Computed values

Within rev-vdW-DF2, boron nitride (BN) in Fmm2 is found to have a calculated min. direct gap of 4.497 eV. As measured, BN (hexagonal (layered), P63/mmc) has a smallest direct gap of 6.42 eV (film, 300 K, photocurrent excitation spectroscopy).

A nanosheet of Sb3BiSe2Te4 was studied in GGA-PBEsol, where its calculated min. direct gap equals 0.936 eV.

Within GGA-PBE, GaAuO3 in C2/c is found to have a calculated min. direct gap of 1.593 eV.

A nanosheet of W3S5Te was studied in GGA-PBEsol, where its calculated min. direct gap equals 1.827 eV.

Within HSE03, TiZrHf2O8 in P-42m is found to have a calculated min. direct gap of 4.794 eV.

Within HSE03, a nanosheet of InBiSeTe2 is found to have a calculated min. direct gap of 1.272 eV.

Within PBE0@PBE, HfGeSiN4 in Cm is found to have a calculated min. direct gap of 2.283 eV.

Within HSE06@PBE, Sb2GeO5 in Cmc21 (+0.75% shear, axes [100] and [001]) is found to have a calculated min. direct gap of 3.466 eV.